First-principles data

Formula	Symmetry	Case	Method	Remark	Result	measured
ZrSe2	P-3m1	-1.5% uniaxial strain along [11-20]	GFN1-xTB (tight binding)	doubtful: it relaxed to a cell whose proportions differ from the given one's by over 8%	strain energy 1.254 meV atom⁻¹; stress along the uniaxial loading direction (positive for tension) -1.106 GPa	-
SnSiGe2O8	P-1	+1% biaxial strain in the (001) plane	BLYP	-	calculated electronic band gap 1.02 eV	-
As2Sb2S3Te3	Cm	-	DFT-PBE	-	calculated minimum direct band gap 0.489 eV	-
LaAlO₃ (lanthanum aluminate)	P3m1, trigonal	-	DFT-PBEsol	-	ρ_calc 5.466 g/cm3; average distance from each atom to its closest neighbor 2.046 Å; length of lattice vector a 3.527 Å; lattice constant c 6.032 Å; mean Al-site bond distance (CN = 4) 1.972 Å	LaAlO3 (rhombohedral perovskite, R-3c): density 6.51 g/cm³
BrFNa	I4/mmm, tetragonal	-	DFT (LDA)	-	mh* (harmonic average over directions) 1.002 m0	-
Ir₂NiPtSi₄	Pm, monoclinic	(001) plane strained biaxially by -3%, remaining dimensions unchanged	PET-OMat-S (machine-learned potential)	-	strain energy 38.80 meV atom⁻¹; average in-plane stress (tensile positive) -15.61 GPa	-
Ga4TeSe3	P3m1	-	PBE+D3(BJ)	-	length of lattice vector a 3.860 Å; lattice constant c 16.04 Å; ρ_calc 5.163 g/cm3; average distance from each atom to its closest neighbor 2.492 Å; min. Te–1NN distance 2.621 Å; maximum distance from Te to its first-shell neighbors 2.621 Å	-
ordered CdSnS₁.₅Se₀.₅	Cm, monoclinic	-	DFT (LDA)	-	formation energy per atom -0.58 eV per atom	-
LiPdGa2	Fm-3m	-	MACE-MPA-0 (machine-learned potential)	-	lowest ω_opt(Γ) (< 0 if imaginary) 126.6 1/cm	-
Ba₃O₉Ti₂Zr	Amm2, orthorhombic	under biaxial strain of +2% in the (100) plane	DFT-PBE	-	calculated minimum direct band gap 3.301 eV	-
BiScO₃ (bismuth scandate)	P4mm, tetragonal	-	MACE-MPA-0 (machine-learned potential)	-	average volume per atom 15.3 Å^3/atom	BiScO3 (C2): volume 13.73 Å³/atom (diffraction)
RhMg	Pm-3m	on the lattice of RhAl	MACE-MPA-0 (machine-learned potential)	-	longitudinal wave speed cL in a polycrystal 6.149 km s⁻¹; polycrystalline transverse sound velocity 3.175 km s⁻¹; θD from elastic constants 444.4 K	-
Na₂O₁₉Ti₇V₂	C2/m, monoclinic	-	PBE+U	-	largest local magnetic moment (spin contribution) 1.020 μB	-
ordered W₀.₇₅Mo₀.₂₅Si₂	P2/m, monoclinic	-	vdW-DF-cx	doubtful: it includes the strain energy of another functional's geometry	formation energy per atom -0.41 eV per atom	-
CdI2-type tin diselenide	-	+2.25% uniaxial strain parallel to [112̄0]	PBE+D3(BJ)	doubtful: the gap is so narrow that the bands may be crossed or inverted	calculated minimum direct band gap 0.582 eV	unstrained SnSe2 (P-3m1): smallest direct gap 1.62 eV (optical measurement)
Pb3S2Se	I4/mmm	+1.5% uniaxial strain along [001]	DFT (r2SCAN)	-	calculated electronic band gap 0.66 eV	-